First-principles data

- CsMnBr3 in Pm-3m: PET-OMat-S (machine-learned potential) volume 32.3 Å³/atom; vs experiment: CsMnBr3 (P63/mmc): volume 32.76 Å³/atom (diffraction)
- FeB in Pnma, up-down-up-down spin configuration: DFT-PBEsol mean distance to the nearest neighbour 1.955 Å
- ZrRuCoAl in F-43m: DFT-r2SCAN volume 14.5 Å³/atom
- TaW4 in I4/m: DFT-r2SCAN bulk modulus 295 GPa
- In3AuO6 in P-1, under 2 GPa: DFT-r2SCAN onset of strong absorption (10 per μm) 2.808 eV, reflectance at 589 nm 19.93 %, refractive index at 589 nm 2.613, extinction coefficient at 589 nm 0.011, refractive index at 193 nm 1.968, extinction coefficient at 193 nm 0.781
- TiVCu in Cmmm: optB88-vdW (remark: doubtful: it includes the strain energy of another functional's geometry) energy of formation 0.01 eV/atom
- Bi2RuFeO6 in P4/mmm, under 20 GPa: DFT-r2SCAN volume 11.1 Å³/atom
- VNiSi in Pnma, uniaxially strained by +2.4% along [001]: DFT-r2SCAN lattice constant a 5.985 Å, lattice constant b 3.430 Å, lattice constant c 7.053 Å, density 6.318 g/cm³, mean distance to the nearest neighbour 2.337 Å, shortest distance from Si to its first shell of neighbours 2.256 Å; vs experiment: VNiSi (Pnma): a = 5.956 Å (powder, Guinier X-ray diffraction, on the paper's own axes)
- Be3Cd3SeTe5 in P3m1: DFT-r2SCAN calculated smallest direct gap 1.183 eV
- Mg2Hg2ZnSe5 in R3m: PET-OMat-S (machine-learned potential) bulk modulus 45 GPa
- TaWMo3 in Cm, -1.2% biaxial strain parallel to (001): EAM (force field) volume 15.9 Å³/atom
- Cs2LiSbCl6 in Fm-3m: PET-OMAD-S (machine-learned potential) volume 28.1 Å³/atom
- RuO4 in C2/c, -1% biaxial strain parallel to (001): r2SCAN+D3(BJ) volume 14.3 Å³/atom
- PbTiP2O8 in C2/m: DFT-PBEsol energy of formation -2.42 eV/atom
- MgV2O4 in I4_1/amd, under 5 GPa: SCAN net moment 0.00 μB/atom
- Cd5ZnS4Te2 in P3m1: DFT-HSE06 calculated band gap 0.76 eV